We ran HSE06 on Pb3CdTe4 [Pmmm, orthorhombic] ((001)-plane biaxial strain: +1%) (remark: doubtful: the gap is so narrow that the bands may be crossed or inverted) and found that its calculated band gap E_g is 0.13 eV.
We ran DD-RSH-CAM on Mg2BeHgTe4 [P-42m] and found that its calculated band gap E_g is 2.04 eV.
We ran DSH on KTlS3 [Cmc21, orthorhombic] (sheared by +3.38% between the [001] and [010] axes) and found that its calculated band gap E_g is 2.31 eV.
When Zr2WAu [Fm-3m, cubic] is calculated with HSE12s, the calculated band gap E_g is 0.00 eV.
When CsKS2 [Imm2, orthorhombic] is calculated with rMS-RPBEl, the calculated band gap E_g is 2.38 eV.
We ran HSE12s on HgMg4SSe4 [R3m, rhombohedral] and found that its calculated band gap E_g is 1.79 eV.
When Ta2Ti3C2N3 [P-6m2] is calculated with HSE06, the calculated band gap E_g is 0.00 eV.
We ran DSH on MgZn3O4 [Pm] and found that its calculated band gap E_g is 4.49 eV. In the lab, Mg0.25Zn0.75O (alloy, wurtzite, P63mc) shows a band gap of 3.8 eV (film, 300 K, optical absorption).